LAK run on ordered Ba0.5Sr0.5NbO3 (space group #123) (remark: doubtful) finished: near-Fermi-level density of states (DOS, window half-width ≈ 0.2 eV) = 0.261 states/eV per atom
DFT (PBEsol) run on YScInN3 (space group #156) finished: c33 = 343.8 GPa, c44 = 88.86 GPa, Poisson's ratio νH in the Hill approximation = 0.260, longitudinal wave speed cL in a polycrystal = 7.153 km/s, aggregate shear-wave velocity VS = 4.071 km/s, θD from elastic constants = 578.3 K
DFT (PBEsol) run on KLaTi2O6 (space group P4/mmm), started as Cm finished: formation energy per atom = -3.19 eV per atom
PET-OMAD-S (machine-learned potential) run on Li2VNbO6 (space group R3) finished: incompressibility = 107 GPa
PBE+D3(BJ) run on MoSeTe (space group #187), uniaxial [1-100] strain of +2.25%, laterally clamped finished: strain energy = 4.927 meV atom⁻¹, uniaxial stress σ (positive in tension) = 3.356 GPa
PET-OMat-S (machine-learned potential) run on CoPdNi2 (space group #25), (010)-plane biaxial strain: -1.2% finished: strain energy = 3.657 meV atom⁻¹, mean in-plane stress (negative in compression) = -4.252 GPa
revPBE run on PdNi3 (space group #123), ε_[110] = -2.4%, uniaxial finished: near-Fermi-level density of states (DOS, window half-width ≈ 0.2 eV) = 1.735 states/eV per atom, spin polarisation of the electronic states near the Fermi level = -79.51 %, maximum local spin moment = 0.750 μ_B
MACE-MPA-0 (machine-learned potential) run on In2GaAl2P5 (space group Cm) finished: formation energy per atom = -0.41 eV per atom
r²SCAN+D3(BJ) run on Hf3ZrS5Se3 (space group Cm), +1% biaxial strain in the (100) plane finished: me* = 0.62 m_0
DFT-LDA run on InAlNSb (space group #8) finished: atomic volume = 19.3 Å³/atom
CHGNet 0.3.0 (machine-learned potential) run on L12 TaCo3 (space group #221) finished: atomic volume = 12.1 Å³/atom [experiment: volume 12.36 Å³/atom (diffraction)]
DFT (PBE) run on AuAg (space group #187) finished: mean magnitude of the group velocity on the Fermi surface = 12.40 10⁵ m/s, modulus of rigidity (Hill average) = 26.42 GPa, VRH Young's modulus = 73.50 GPa, Poisson's ratio νH in the Hill approximation = 0.391, longitudinal wave speed cL in a polycrystal = 3.233 km/s, aggregate shear-wave velocity VS = 1.367 km/s
DFT (PBE) run on zinc-blende AlAs (space group F-43m), +0.75% biaxial strain in the (001) plane finished: lowest ω_opt(Γ) (< 0 if imaginary) = 342.1 cm^-1, mean clamped-ion dielectric constant = 9.627 [experiment: unstrained AlAs (zincblende, F-43m): electronic permittivity 8.16]
DFT (PBEsol) run on La2BiSb3 (space group Aem2), -3% biaxial strain in the (001) plane, other dimensions held (remark: doubtful) finished: near-Fermi-level density of states (DOS, window half-width ≈ 0.4 eV) = 0.421 states/eV per atom, strain energy = 24.23 meV atom⁻¹
DFT (PBE) run on fcc Sb (space group Fm-3m) finished: atomic volume = 28.0 Å³/atom [experiment: volume 24.49 Å³/atom (diffraction)]
rVV10 run on MnMgCl2Br2 (space group #12) (remark: doubtful) finished: mh* (harmonic average over directions) = 1.121 m_0
DFT (PBEsol) run on Pt (space group Fm-3m) finished: near-Fermi-level density of states (DOS, window half-width ≈ 0.2 eV) = 1.791 states/eV per atom, mean magnitude of the group velocity on the Fermi surface = 4.367 10⁵ m/s, modulus of rigidity (Hill average) = 66.02 GPa, VRH Young's modulus = 184.1 GPa, c11 = 358.3 GPa, c12 = 255.6 GPa [experiment: shear modulus 60.8 GPa (293 K), Young's modulus 172 GPa (fcc), C11 347 GPa (fcc), C12 245.8 GPa (single crystal, 300 K, inelastic X-ray scattering)]
DFT (PBEsol) run on ordered Mg0.5Cd0.5S (space group #122) finished: c33 = 73.44 GPa, c44 = 26.41 GPa
MACE-MPA-0 (machine-learned potential) run on Hf4MoN5 (space group #166) finished: incompressibility = 271 GPa
optB88-vdW run on 2H-WS2 (space group P63/mmc) (remark: without LO-TO splitting) finished: highest Γ-point phonon frequency = 425 cm^-1 [experiment: highest zone-centre phonon 438.3 cm⁻¹ (powder, 300 K, infrared reflectance)]
DFT (PBEsol) run on ordered W0.5Mo0.5N (space group #156), (10-10)-plane biaxial strain: -0.5% finished: atomic volume = 9.9 Å³/atom
DFT (PBE) run on CdHgZnS3 (space group P3m1) finished: crystal density = 5.396 g/cm³, mean distance to the closest neighbouring atom = 2.466 Å, lattice parameter a = 4.088 Å, lattice constant c = 10.09 Å, average S-site bond length (4 nearest neighbors) = 2.513 Å
PET-MAD-S 1.6 (machine-learned potential) run on TiNbB2 (space group #123), with the lattice vectors of TiNbC2 finished: modulus of rigidity (Hill average) = 169.8 GPa, VRH Young's modulus = 418.4 GPa, c11 = 483.7 GPa, c12 = 200.2 GPa, c13 = 100.3 GPa, c33 = 574.7 GPa
DFT-LDA run on TaTiO4 (space group #65) finished: magnetic moment = 0.00 Bohr magnetons per atom